| Formula | Space group | System | Theory | Remark | Result | experimental value |
|---|---|---|---|---|---|---|
| CuYGe | P63mc | - | HISS | without LO-TO splitting | top zone-centre optical mode 235 cm⁻¹ | - |
| AlB2-type ZrB2 | - | - | TM | - | average DOS within approximately ±0.4 eV of the Fermi level 0.097 states/eV per atom | - |
| Li2AgAsS4 | I-42m | +4.5% biaxial strain in the (100) plane, other dimensions held | PBEsol | - | static ε_r 9.1 | - |
| ordered Mg0.25Cd0.5Hg0.25O | Cmmm | - | r²SCAN | - | ΔE_f -1.37 eV atom⁻¹ | - |
| HgHfO3 | R-3c | - | r2SCAN+rVV10 | - | volume 12.9 Å³/atom | - |
| Ti3MoN2 | Imma | - | MACE-MPA-0 (machine-learned potential) | - | volume 12.3 Å³/atom | - |
| Ga4Al2As5Sb | P3m1 | - | r²SCAN | without LO-TO splitting | top zone-centre optical mode 382 cm⁻¹ | - |
| CdAgBi | P63mc | - | PET-OMAD-S (machine-learned potential) | - | lowest ω_opt(Γ) (< 0 if imaginary) 39.39 cm⁻¹ | - |
| Heusler Co2MnGa | Fm-3m | +2% biaxial strain in the (111) plane, other dimensions held | TPSS | - | average DOS within approximately ±0.2 eV of the Fermi level 0.628 states/eV per atom; Fermi velocity averaged over the Fermi surface 1.945 10⁵ m/s; DOS spin polarization near E_F 59.04 %; largest single-site spin moment (m_max) 2.756 μ_B | unstrained Co2MnGa (L21, Fm-3m): ordered moment 3 μB (for Mn) |
| ordered AlP0.4As0.6 | I-4m2 | - | MACE-MPA-0 (machine-learned potential) | - | lowest ω_opt(Γ) (< 0 if imaginary) 80.65 cm⁻¹ | - |
| Cs3KRb2Au3F3 | Cm | - | PET-MAD-S 1.6 (machine-learned potential) | - | lowest ω_opt(Γ) (< 0 if imaginary) 30.51 cm⁻¹ | - |
| Cu7AgS4 | Cm | - | rVV10 | - | average bond length from Ag to its 6 closest atoms 2.700 Å | - |
| CsYSnCl6 | P312 | -2.25% biaxial strain in the (0001) plane, other dimensions held | r²SCAN | without LO-TO splitting | top zone-centre optical mode 259 cm⁻¹ | - |
| PbZrF6 | Fm-3m | - | GW (G₀W₀@r2SCAN) | - | calculated E_gap 9.30 eV | - |
| BaCl2 | P-62m | - | r²SCAN | - | volume 29.4 Å³/atom | BaCl2 (Fm-3m): volume 32.95 Å³/atom (diffraction) |
| V2CuAl | P4/mmm | - | HSE06 | - | lowest ω_opt(Γ) (< 0 if imaginary) 192.5 cm⁻¹ | - |